DFT results

CsSbTe₂ [R3̄m] by PET-OMAD-S+D3(BJ) (machine-learned potential) → frequency of the lowest Γ-point optical mode (negative values denote imaginary frequencies) 50.69 cm⁻¹
InSb (indium antimonide), biaxial ε∥ = +3%, (111) plane by LDA → atomic volume 35.1 A^3/atom; vs measured: unstrained InSb (F-43m): volume = 34.12 Å³/atom (diffraction)
PbCd₂S₃ (lead cadmium sulfide) [Imm2] by N12 (remark: doubtful: it includes the strain energy of another functional's geometry) → heat of formation -0.44 eV atom⁻¹
HfTiPtS6 [P3m1] by rVV10 → modulus of rigidity (Hill average) 27.76 GPa, Young's modulus E in the Hill approximation 68.82 GPa, single-crystal elastic constant C11 147.3 GPa, single-crystal elastic constant C12 37.11 GPa, single-crystal elastic constant C13 16.52 GPa
HfZrO₂ (hafnium zirconium oxide) [P321] by r²SCAN → ρ_calc 9.898 g/cm³, avg. NN distance rNN 2.171 Å, lattice parameter a 5.247 Å, lattice constant c 6.369 Å, avg. distance from Zr to its 3 NNs 2.214 Å, avg. distance from Hf to its 3 NNs 2.204 Å
TaNb₂ intermetallic [Cmcm] by HSE06 → heat of formation 0.00 eV atom⁻¹
HfSTe [R3̄m] by r²SCAN+D3(BJ) → heat of formation -1.42 eV atom⁻¹
RuAg intermetallic [P4/mmm] by rSCAN (remark: doubtful: it includes the strain energy of another functional's geometry) → heat of formation 0.67 eV atom⁻¹
YClBr₂ [C2/m] by PET-MAD-S 1.6+D3(BJ) (machine-learned potential) (remark: without LO-TO splitting) → top zone-centre optical mode 263 cm⁻¹
Sr2MnSeO6 [I4/m] by r²SCAN (remark: not the ground state) → largest local spin magnetic moment μ_spin 2.757 μ_B
WV2 [Fd-3m] by PET-OMAD-S (machine-learned potential) → atomic volume 13.7 A^3/atom
LiAlCl₄ (lithium aluminum chloride) [I4̄] by GGA-PBEsol (remark: without LO-TO splitting) → top zone-centre optical mode 480 cm⁻¹; vs measured: LiAlCl4 (orthorhombic oP12, defect wurtz-stannite type, Pmn21): highest zone-centre phonon = 523 cm⁻¹ (powder, FT-Raman)